Formula & Space group & Case & experiment & Functional & Cell volume per atom [Å^3/atom] \\
\hline
MgLaNi₂Bi₂ intermetallic & P3̄m1 & - & - & mBEEF & 21.1 \\
Sn₄Ge₂Se₃Te₃ & P2/m & - & - & DFT-LDA & 26.3 \\
Si₃Ge₇ & I4̄m2 & +1.6% axial strain in the [100] direction & - & DFT (PBEsol) & 22.1 \\
B2 RhMn & - & - & volume 14.20 Å³/atom (diffraction) & DFT (PBEsol) & 13.3 \\
AuCuZn₂ intermetallic & Pmmn & -0.8% (001) biaxial strain & unstrained AuCuZn2 (Fm-3m): volume 14.26 Å³/atom (diffraction) & HSEsol & 13.9 \\
scandium zirconium oxide Sc₂ZrO & P6₃/mmc & - & - & DFT (PBEsol) & 16.8 \\
Ti2CrIr2CuGa2 & P-4m2 & +1% uniaxial strain along [100] & - & DFT (PBEsol) & 13.7 \\
HgTaNi₂ intermetallic & P4/mmm & - & - & HSEsol & 14.4 \\